DFT results

We ran HISS on Cu₇Pb (I4/mmm, tetragonal) (remark: doubtful: it relaxed to a cell whose proportions differ from the given one's by over 8%) and found that its bulk modulus is 106 GPa.
When CsNa2P (R-3m) (on the lattice of CsNa2As) is calculated with DFT (PBEsol), the bulk modulus is 11 GPa.
When ordered Ga₀.₈Al₀.₂As (I4̄, tetragonal) is calculated with MACE-MPA-0 (machine-learned potential), the bulk modulus is 68 GPa.
When face-centered cubic zirconium is calculated with DFT (PBEsol), the bulk modulus is 96 GPa. When Zr (hcp (alpha), P63/mmc) is measured, the bulk modulus is 92 GPa (300 K, XRD P-V-T data).
We ran PET-MAD-S 1.6 (machine-learned potential) on LuAgTeSe (P2/m) and found that its bulk modulus is 51 GPa.
When SC16 gallium arsenide (Pa3̄, cubic) is calculated with DFT (PBEsol), the bulk modulus is 68 GPa. Measurements on GaAs (phase not stated) find a bulk modulus of 76.9 GPa (77 K).
When CoPtAgCu (Pmm2, orthorhombic) is calculated with HSE06 hybrid DFT, the bulk modulus is 140 GPa.
We ran SevenNet-l3i5 (machine-learned potential) on Ca₆SSe₃Te₂ (C2/m, monoclinic) and found that its bulk modulus is 44 GPa.